Simulation summary

Formula	Space group	Case	Functional	Remark	Volume per atom [Å³/atom]	expt.
Hg2SnSe2Te	I4/mmm, No. 139	-	PET-OMat-S (machine-learned potential)	-	27.5	-
WCrP2Cl2	P-6m2	at 0.5 GPa	rev-vdW-DF2	-	16.1	-
t-HfO2	-	+0.75% (001) biaxial strain	SevenNet-0+D3(BJ) (machine-learned potential)	-	11.1	unstrained HfO2 (P21/c): volume = 11.53 Å³/atom (diffraction)
CoTe	P63/mmc, No. 194	-	PET-OMat-S (machine-learned potential)	-	17.5	-
Li4TeSeO8	Amm2, No. 38	-3% (001) biaxial strain	MACE-MPA-0+D3(BJ) (machine-learned potential)	-	11.0	-
WAs	I41md	-	r²SCAN	-	16.3	-
MgZn3O4	I-42m, No. 121	+2.4% (001) biaxial strain	rigid-ion Morse (force field)	-	11.8	-
AlBN2	P-4m2, No. 115	+1% (100) biaxial strain	PBEsol+D3	-	8.2	-
GaAlAs2	P1, No. 1	ordered, space group P1	GFN1-xTB (tight binding)	-	22.8	-
MgZn6O7	R3m, No. 160	+3% (0001) biaxial strain	SevenNet-0+D3(BJ) (machine-learned potential)	-	12.5	-
Fe2Pt3Co3	P-4m2, No. 115	-	PET-OMat-S (machine-learned potential)	-	13.0	-
NiAs2	C2/c	+3% uniaxial strain along [001]	PBEsol	-	17.3	unstrained NiAs2 (Pnnm): volume = 16.29 Å³/atom (diffraction)
L11 PdPt	-	-	PBE	-	15.4	-
cubic CsPbBr3	-	-	LAK	-	42.8	volume = 40.45 Å³/atom (diffraction)
MgAl2O4	R3m	-	PBEsol	-	9.5	MgAl2O4 (Fd-3m): volume = 9.45 Å³/atom (diffraction)
AgTaO3	R-3c	-	PBEsol	-	12.0	AgTaO3 (R3c): volume = 12.10 Å³/atom (diffraction)
Ge2SnSiO8	Pmmm, No. 47	-	PBEsol	-	9.8	-
PbFe2ZrO6	R3	-1% uniaxial strain along [0001]	PBE	-	12.2	-
HfZr3O8	Pmm2, No. 25	under uniaxial strain of -1% in the [010] direction	PBEsol	-	11.0	-
LuTaO4	Pc	-	r²SCAN	-	12.2	LuTaO4 (P2/c): volume = 11.92 Å³/atom (diffraction)
In2SeS	P-6m2, No. 187	-	PET-OMat-S+D3(BJ) (machine-learned potential)	-	27.9	-
Mn3AlC	Pm-3m, No. 221	FM	PBE	-	11.0	-
CaPbTi2O6	Pmm2, No. 25	-	SevenNet-0 (machine-learned potential)	-	13.7	-
LaYCu2Sb4	P4mm, No. 99	under uniaxial strain of -2.4% in the [100] direction	r²SCAN	-	23.8	-
In2Ga2Se3Te	P3m1, No. 156	-	PET-MAD-S 1.6+D3(BJ) (machine-learned potential)	-	28.4	-
In2GaNSb2	P3m1	-	PET-MAD-S 1.6 (machine-learned potential)	-	25.9	-
CuBiH4	R-3m, No. 166	-	PBE	-	10.5	-
MnNi	Amm2, No. 38	-	PBEsol	-	10.7	MnNi (P4/mmm): volume = 11.89 Å³/atom (diffraction)
Rb4PCl	P-6m2, No. 187	at a pressure of 2 GPa	PET-OMat-S (machine-learned potential)	-	33.1	-
Fe6Co	C2/m, No. 12	+0.8% (001) biaxial strain	PBE	-	11.6	-
WTi2Se6	C2/m, No. 12	-	GFN1-xTB (tight binding)	doubtful: it relaxed to a cell whose proportions differ from the given one's by over 8%	18.7	-
PbZrO3	I4/mcm, No. 140	-	PBE	-	14.3	PbZrO3 (Pbam): volume = 14.25 Å³/atom (300 K, diffraction)